[r²SCAN+D4] Y5N3F4 (space group R-3m): least plasma energy over polarisations = 0.81 eV, ratio of the second-greatest to the greatest of the three principal plasma energies = 1, share of sunlight that a flat surface absorbs = 53 %
[a thermal average over PBEsol's bands (fitted to HSE06's, with spin-orbit coupling)] WMoTe2Se2 (space group P-6m2), carriers: holes: holes' conductivity mass on HSE06's bands = 1.023 mₑ
[HSE06] Re6RuOs (space group P-6m2, #187): net magnetic moment = 0.0 μB per atom
[r²SCAN's bands fitted to HSE06's (with spin-orbit coupling)] Si2Te3 (space group C2/c, #15): band gap of the bands used, in HSE06 with spin-orbit coupling = 2.34 eV
[r2SCAN] wurtzite CdS (space group P63mc): density = 4.72 g/cm³, energy above competing phases = -416 meV/atom, cohesive energy = 2.82 eV/atom [measured: density = 4819 kg/m³, or 4.819 g/cm³ (hexagonal, single crystal, 298 K), cohesive energy = 132 kcal/mol, or 2.86 eV per atom]
[PBEsol] ZrCoP (space group Pnma, #62): density = 7.41 g/cm³, energy above competing phases = -103 meV/atom, states at Fermi level = 0.15 per eV per atom
[HSEsol] ScZr2Pt2AgSn3 (space group Imm2, #44): calculated least direct gap = 1.06 eV, density = 9.39 g/cm³
[r2SCAN] KNa2Au2 (space group P42/mnm, #136): net magnetic moment = 0.0 μB per atom
[r²SCAN+rVV10] CaAg2 (space group Imma, #74): volume = 23 Å³ per atom [measured: volume = 23.05 Å³/atom (diffraction)]
[a switching path (energies and Berry phases in r²SCAN)] Bi12WMo3Te2O36 (space group P1, #1): ideal switching field = 4.2 MV/cm
[r2SCAN] Cs3SrBiZrTe3 (space group P21): lattice thermal conductivity along a at 300 K by the Boltzmann equation in r2SCAN = 0.28 W/(m K), lattice thermal conductivity along b at 300 K by the Boltzmann equation in r2SCAN = 0.29 W/(m K), lattice thermal conductivity along c at 300 K by the Boltzmann equation in r2SCAN = 0.28 W/(m K), free path beyond which half of the heat is carried at 300 K by the Boltzmann equation in r2SCAN = 11.6 nm, mean lattice thermal conductivity with one isotope of each element at 300 K by the Boltzmann equation in r2SCAN = 0.28 W/(m K), share of the heat-carrying phonons' scattering that is by four-phonon collisions at 300 K by the Boltzmann equation in r2SCAN = 13.6 %
[HSE06] Ag2In2Te3S (space group C2): calculated least direct gap = 1.06 eV
[r2SCAN] Hf4Ni4Ga2SbAs (space group I-4, #82): volume = 17 Å³ per atom
[r²SCAN with the gap of HSE06, with independent particles] Pd6Ga2S9 (space group F222, #22): film's extinction coefficient k at 193 nm = 1.48, film's refractive index n at 193 nm = 1.97
[r²SCAN+rVV10] Ga2OCl4 (space group P-1), (010) surface: ionization potential = 8.2 eV
[AMSET without the carriers' screening of phonons (r²SCAN's bands fitted to HSE06's, with spin-orbit coupling)] Hg4As3P5 (space group P1, #1), temperature: 600, bands: hse06, carriers: holes, doping: 19: Seebeck coefficient with 10¹⁹ holes per cm³ at 600 K by AMSET = 417 μV/K, peak power factor with holes at 600 K by AMSET = 25.3 μW/(cm K²), peak power factor with holes at 600 K by AMSET along the best axis = 34.4 μW/(cm K²), ratio of the best axis's peak power factor with holes at 600 K by AMSET to the worst axis's at that doping = 1.7, peak figure of merit with holes at 600 K for an assumed lattice = 0.94
[r²SCAN+U] Ni3MoO6 (space group R3, #146): bulk modulus = 172 GPa
[r2SCAN] BAsO3 (space group P212121, #19): bulk modulus = 16 GPa
[r²SCAN+U] VF2 (space group Pnma) (remark: the magnetic order is undecided): largest atomic moment = 2.27 μB, magnetisation = 0.00 T, lead of parallel spins over the best other order = -6 meV per magnetic atom
[r2SCAN] Na2Ni2Co3AlO12 (space group P31m, #157) (remark: the magnetic order is undecided): net magnetic moment = 0.1 μB per atom
[r²SCAN+U] La2BiFe3O9 (space group P3c1, #158): bulk modulus = 155 GPa
[r2SCAN] ScTa2CN2 (space group R-3m, #166): net magnetic moment = 0.0 μB per atom
[r²SCAN+rVV10] Ta2PtSe2 (space group I4/mmm, #139): net magnetic moment = 0.0 μB per atom
[PBEsol] ScMgNiGa2Al10 (space group P4mm, #99): density = 3.64 g/cm³, energy above competing phases = 36 meV/atom, states at Fermi level = 0.31 per eV per atom
[r²SCAN with independent particles and HSE06's gap, where absorption reaches 1 per μm] Sr2AuO3 (space group Cmcm, #63) (remark: by direct transitions alone, 0.15 eV above the indirect gap): photon energy at which absorption reaches 1 per μm = 3.07 eV
[r2SCAN] Tl2Pb3O4 (space group C2/c, #15): calculated band gap = 1.8 eV
[PBEsol] Nb5N6 (space group P63/mcm, #193): volume = 11 Å³ per atom [measured: volume = 11.02 Å³/atom (diffraction)]
[r2SCAN] VGe (space group Pnma, #62), nonmagnetic calculation: formation energy = -0.1 eV per atom
[r2SCAN] CaGeN2 (100) (space group P41212, #92): surface energy = 1.1 J/m²
[r2SCAN] LiRu9Pd2 (space group P-6m2, #187): volume = 14 Å³ per atom
[Boltzmann equation in the hybrid HSE06+D3] 2H-WS2 (space group P63/mmc, #194), temperature: 300: mean lattice thermal conductivity at 300 K by the Boltzmann equation in HSE06 = 151.01 W/(m K), lattice thermal conductivity in its worst direction at 300 K by the Boltzmann equation in HSE06 = 7.91 W/(m K), ratio of the best direction's lattice thermal conductivity to the worst's at 300 K by the Boltzmann equation in HSE06 = 28.14, mean width of the phonons, as a share of their frequency, at 300 K by the Boltzmann equation in HSE06 = 0.11 %, share of the lattice thermal conductivity that is tunnelling between modes at 300 K by the Boltzmann equation in HSE06 = 0.02 % [measured: thermal conductivity = 53 W/(m K) (bilayer)]
[LDA] La2InH (space group P4/nmm): calculated band gap = 0.0 eV